According to PET-OMAD-S (machine-learned potential), trigonal tantalum niobium nitride (TaNbN2) (P3m1, #156) has a volume of 13 A^3/atom.

According to PBEsol, orthorhombic tungsten molybdenum nitride (WMoN2) (Pmm2, #25) has a first-shell W bond distance (max.) of 2.179 Å.

According to PBE, monoclinic platinum palladium cobalt silicide (PtPdCo2Si4) (Pm, #6) has a D(E) averaged from about 0.2 eV below to about 0.2 eV above EF of 0.293 states/eV per atom.

In experiments on unstrained TiO2 (anatase, I41/amd), the highest zone-centre phonon is 639 cm⁻¹ (powder, Raman). According to PBEsol, anatase TiO2 (under +3% shear between [100] and [001]) (remark: without LO-TO splitting) has a highest optical phonon frequency at Γ of 624 cm-1.

At the PBEsol level, SrPbHf2O6 (P4/mmm) shows a calculated E_gap of 3.1 eV.

At the revTPSS level, orthorhombic zirconium tantalum titanium silicide (ZrTaTi2Si4) (Pmm2, #25) (at p = 6 GPa) shows a D(E) averaged from about 0.2 eV below to about 0.2 eV above EF of 0.511 states/eV per atom.

At the PW91 level, tetragonal zirconium chromium nitride (ZrCrN2) (P4/mmm, #123) (cell parameters taken from ZrTiN2) shows a D(E) averaged from about 0.2 eV below to about 0.2 eV above EF of 0.356 states/eV per atom, a mean Fermi velocity ⟨vF⟩ of 5.740 10⁵ m/s, a spin polarisation in the vicinity of the Fermi level of 19.49 % and a maximum site-projected spin moment of 2.617 μB.

At the PBE+D3(BJ) level, ZrHf2S4Se2 (P3m1) (-0.5% biaxial strain in the (0001) plane) shows a harmonic average of the effective mass of holes over crystal directions of 0.300 m_0, an E_strain of 0.645 meV per atom and an average in-plane normal stress (+ tensile, − compressive) of -0.801 GPa.

At the PBEsol level, orthorhombic intermetallic TiCoNi2Al2 (Amm2, #38) shows a D(E) averaged from about 0.2 eV below to about 0.2 eV above EF of 0.648 states/eV per atom.

At the PET-OMAD-S (machine-learned potential) level, cubic CsGeI3 (Pm-3m, #221) (cell parameters taken from CsSnI3) shows a G_VRH of 6.33 GPa, a polycrystalline Young's modulus (Hill) of 15.22 GPa, a stiffness matrix element C11 of 22.73 GPa, a stiffness matrix element C12 of 1.45 GPa and a stiffness matrix element C44 of 4.41 GPa.

At the r2SCAN+D3(BJ) level, demicheleite-(I) (BiSI) (Pnma, #62) (-4.5% axial strain in the [100] direction) shows an E_strain of 6.312 meV per atom and a σ_uniaxial (tensile > 0) of -1.421 GPa.

At the LDA level, Ru2TiAl3 (Pmmm) shows a volume of 14 A^3/atom.